DFT results

Ti2Co3NiSiGe3 (space group P1, #1), -1% uniaxial strain along [100] | HSE06 hybrid DFT | electronic DOS in a window of about ±0.2 eV centered on the Fermi energy 0.400 states/eV per atom | strain-induced change in total energy 1.066 meV/atom | uniaxial stress (+ tensile, − compressive) -2.734 GPa
C16Co3CrNO14 (space group P21/m, #11), at 6 GPa | r2SCAN+rVV10 | a 8.018 Å | b-axis length 9.610 Å | lattice constant c 10.81 Å | density 2.628 g/cm^3 | average nearest-neighbour interatomic distance 1.219 Å | shortest bond length from Co to its first coordination sphere 1.733 Å
BiSbSeTe2, nanosheet | HSE06@PBE (remark: doubtful) | ionization potential 5.69 eV
fcc copper | optB88-vdW | average volume per atom 11.8 A^3/atom; vs expt.: volume 11.81 Å³/atom (diffraction)
tantalum diselenide (space group P21/c, #14) | SevenNet-l3i5 (machine-learned potential) | average volume per atom 22.4 A^3/atom; vs expt.: TaSe2 (P63/mmc): volume 21.58 Å³/atom (diffraction)
CoNi2Cu2 (space group Imm2, #44) | r2SCAN meta-GGA | formation energy from the elements 0.07 eV atom⁻¹
MoNbS4 (space group Amm2, #38) | r2SCAN meta-GGA (remark: doubtful: it includes the strain energy of another functional's geometry) | ΔE vs. Pmmn order 7.403 meV/atom
MnMo7 (space group P4/mmm, #123), +1.6% biaxial strain in the (100) plane, other dimensions held | r2SCAN meta-GGA | electronic DOS in a window of about ±0.2 eV centered on the Fermi energy 0.649 states/eV per atom | near-EF spin polarization 20.35 % | maximum local spin moment 3.080 Bohr magnetons
Mn3Bi (space group Cmcm, #63) | MACE-MPA-0 (machine-learned potential) | formation energy from the elements 0.20 eV atom⁻¹
LuZnSn2 (space group P4/nmm, #129) | WC | average volume per atom 21.7 A^3/atom
SmFeSn (space group P4/nmm, #129) | PBEsol+DMFT | highest long-lived on-site d-electron moment in the paramagnetic (PM) phase 1.974 Bohr magnetons | maximum instantaneous local moment of a d shell 2.424 Bohr magnetons | mass enhancement m*/m 3.511
YSO (space group P1), Cm order with 64% unlike pairs | HISS (remark: doubtful: it includes the strain energy of another functional's geometry) | total energy with respect to the Cm configuration with 82% unlike-atom pairs 46.35 meV/atom
FeCo6Ga3 (space group P21/m, #11), -3% uniaxial strain along [100] | DFT (PBEsol) | electronic DOS in a window of about ±0.4 eV centered on the Fermi energy 0.875 states/eV per atom | near-EF spin polarization -44.34 % | maximum local spin moment 2.763 Bohr magnetons | strain-induced change in total energy 7.306 meV/atom | uniaxial stress (+ tensile, − compressive) -6.391 GPa
RhCuAl2 (space group P4/mmm, #123) | DFT (PBEsol) | θD from the mean sound velocity 457.7 K
SrNiHgGa2 (space group P4/mmm, #123) | WC | electronic DOS in a window of about ±0.2 eV centered on the Fermi energy 0.560 states/eV per atom
PbLaPSe (space group R3m) | mTASK | hole effective mass (harmonic mean over directions) 0.262 m_e
Sb2SSe2 (space group P-3m1) | rev-vdW-DF2 | average volume per atom 26.7 A^3/atom
Co4PtNi3 (space group C2/m, #12), -2.25% biaxial strain in the (100) plane | DFT-LDA | electronic DOS in a window of about ±0.2 eV centered on the Fermi energy 1.157 states/eV per atom | near-EF spin polarization -65.23 % | maximum local spin moment 1.644 Bohr magnetons
Ti3Pd2PtIn3 (space group P-62m, #189), +1.2% uniaxial strain along [0001] | HSE06 hybrid DFT | average volume per atom 17.6 A^3/atom
Pb4HgS3Se2 (space group I4/mmm, #139) | DFT (PBEsol) | formation energy from the elements -0.42 eV atom⁻¹
TaSi5Ge6 (space group C222, #21) | DFT (PBEsol) | formation energy from the elements 0.30 eV atom⁻¹
Ba2CuFeO3S (space group P4/nmm, #129), on the lattice of Sr2CuFeO3S | r2SCAN meta-GGA | electronic DOS in a window of about ±0.4 eV centered on the Fermi energy 0.187 states/eV per atom | near-EF spin polarization -71.93 % | maximum local spin moment 3.786 Bohr magnetons
stannite copper zinc silicon sulfide | r2SCAN meta-GGA | onset of the high-absorption region (α ≥ 10/μm) 2.972 eV | reflectance (589 nm) 23.61 % | n at 589 nm 2.889 | k at 589 nm 0.054 | n at 193 nm 2.408 | k at 193 nm 1.490
Na2TaNbO6 (space group Imm2, #44) | MACE-MPA-0 (machine-learned potential) | formation energy from the elements -2.68 eV atom⁻¹